We ran r2SCAN+rVV10, for the best-conducting or the mean polarisation on YSeS in P21/c and found that its ħω at interband Im ε = 1 (best-conducting or mean polarization) is 1.02 eV and its lowest plasmon resonance energy (max-conductivity or avg. polarization) is 0.58 eV. We ran HSE on rhombohedral LaAlO₃ in R-3c, #167 and found that its theoretical min. direct gap is 5.52 eV, its theoretical density is 6.55 g cm⁻³ and its decomposition energy (negative if stable) is -44 meV atom⁻¹. In experiments on it, the band gap is 5.6 eV (single crystal, optical measurement) and the density is 6.51 g/cm³ (pseudocubic perovskite, single crystal, 298 K). When LiRu2Rh2 in R-3m is calculated with isotropic Eliashberg theory in PBEsol, the Tc (isotropic Migdal–Eliashberg) is 0.0 K. We ran r²SCAN on Tm₄IrHg₃ in Cmmm, #65 and found that its theoretical density is 13.41 g cm⁻³, its decomposition energy (negative if stable) is -13 meV atom⁻¹ and its D(EF) is 0.50 per eV per atom. When MgPt(BO3)2 in R-3 is calculated with r²SCAN, the theoretical density is 6.07 g cm⁻³ and the cohesion energy is 5.81 eV per atom. When RbCaSb in P4/nmm, #129 is calculated with HSE, the theoretical energy band gap is 2.13 eV. We ran r²SCAN on ThBeAlH in P3m1, #156 and found that its enthalpy of formation is -0.39 eV per atom. We ran HSE on TlAgI2 in I4/mcm and found that its theoretical energy band gap is 2.02 eV.